{"compound": "In5Bi3", "space_group": "I4/mcm", "method": "DFT-LDA", "formation energy [eV per atom]": 0.02}
{"compound": "ZnGa2GeN4", "space_group": "I-42m", "method": "r2SCAN+rVV10", "formation energy [eV per atom]": -0.53}
{"compound": "ε-Fe5Al8", "method": "r2SCAN meta-GGA", "formation energy [eV per atom]": -0.21}
{"compound": "Zn8SbP7Se8S16", "space_group": "Cm", "method": "r2SCAN+D4", "formation energy [eV per atom]": -0.45}
{"compound": "Ni7Ge (nickel germanide)", "space_group": "Cmmm", "method": "r2SCAN meta-GGA", "formation energy [eV per atom]": -0.09}
{"compound": "Ba3TlN (barium thallium nitride)", "space_group": "C2/m", "method": "r2SCAN meta-GGA", "formation energy [eV per atom]": -0.59}
{"compound": "orthorhombic PdS2", "expt.": "formation enthalpy = -81 kJ/mol (298 K, thermochemical tables)", "method": "r2SCAN meta-GGA", "formation energy [eV per atom]": -0.35}
{"compound": "Zn2V4O9", "space_group": "P-1", "method": "r2SCAN+U+rVV10", "formation energy [eV per atom]": -2.26}
{"compound": "Ho2NiSb4 (holmium nickel antimonide)", "space_group": "P-4m2", "method": "r2SCAN+rVV10", "formation energy [eV per atom]": -0.85}
{"compound": "BiSbS3", "space_group": "Pnma", "method": "r2SCAN+rVV10", "formation energy [eV per atom]": -0.38}
{"compound": "ZrSn2O6 (zirconium tin oxide)", "space_group": "P-31m", "method": "HSE06 hybrid DFT", "formation energy [eV per atom]": -2.22}
{"compound": "Be15FeS16", "space_group": "I-43m", "method": "r2SCAN meta-GGA", "formation energy [eV per atom]": -1.16}
{"compound": "CuHg2InSe4 (copper mercury indium selenide)", "space_group": "Cm", "method": "HSE06+D3", "formation energy [eV per atom]": -0.38}
{"compound": "V2B", "space_group": "I4/mcm", "method": "r2SCAN meta-GGA", "formation energy [eV per atom]": -0.61}
{"compound": "In5As3Se3", "space_group": "Cm", "method": "HSE06 hybrid DFT", "formation energy [eV per atom]": -0.47}
{"compound": "La7YCu16O32 (lanthanum yttrium copper oxide)", "space_group": "C2", "method": "HSE06 hybrid DFT", "formation energy [eV per atom]": -1.68}
{"compound": "merenskyite (PdTe2)", "expt.": "formation enthalpy = -75.75 kJ/mol, or -0.2617 eV/atom (298.15 K, solution calorimetry)", "method": "r2SCAN meta-GGA", "formation energy [eV per atom]": -0.33}
{"compound": "Sc11Mg9Ni4 intermetallic", "space_group": "Cmmm", "method": "r2SCAN meta-GGA", "formation energy [eV per atom]": -0.19}
{"compound": "MnFe6Co", "space_group": "R-3m", "method": "r2SCAN meta-GGA", "formation energy [eV per atom]": -0.01}
{"compound": "TlPbCuAs2S5", "space_group": "P-1", "method": "r2SCAN+rVV10", "formation energy [eV per atom]": -0.37}
{"compound": "Sc5ZrC4 (scandium zirconium carbide)", "space_group": "C2/m", "method": "r2SCAN meta-GGA", "formation energy [eV per atom]": -0.67}
{"compound": "stannite-type Cu2ZnSiS4", "system": "without spin polarization", "method": "r2SCAN meta-GGA", "formation energy [eV per atom]": -0.68}
{"compound": "LiAlTiO4", "space_group": "P4322", "method": "r2SCAN meta-GGA", "formation energy [eV per atom]": -3.10}
{"compound": "Ru5CuAl6", "space_group": "Immm", "method": "r2SCAN meta-GGA", "formation energy [eV per atom]": -0.71}